* NiMnLa2O6 (No. 225): LDA maximum spin magnetic moment on a single atom 2.497 Bohr magnetons; vs experimental value: NiMnLa2O6 (double perovskite): ordered moment = 3 μB (ceramic, for Mn, neutron diffraction)
* Cr2MgF10 (No. 5): r2SCAN maximum spin magnetic moment on a single atom 1.960 Bohr magnetons
* Ge2TiSbTe5 (No. 156): rev-vdW-DF2 maximum spin magnetic moment on a single atom 0.823 Bohr magnetons
* clinopyroxene FeCaSi2O6, ε_[001] = -1.5%, uniaxial: PBEsol maximum spin magnetic moment on a single atom 3.585 Bohr magnetons, strain energy 1.392 meV per atom, uniaxial tensile stress (negative in compression) -2.539 GPa
* AlFeLa2O6 (No. 123): PBE (remark: doubtful) maximum spin magnetic moment on a single atom 2.116 Bohr magnetons
* VNiRbF6 (No. 74): r2SCAN maximum spin magnetic moment on a single atom 1.840 Bohr magnetons
* brannerite-type MnV2O6 (C2/m): PBEsol maximum spin magnetic moment on a single atom 4.136 Bohr magnetons
* MnTe (No. 119), external pressure of 1.5 GPa: PBEsol maximum spin magnetic moment on a single atom 3.977 Bohr magnetons; vs experimental value: MnTe (P63/mmc) at ambient pressure: ordered moment = 4.62 μB (single crystal, for Mn, 2 K, single-crystal neutron diffraction)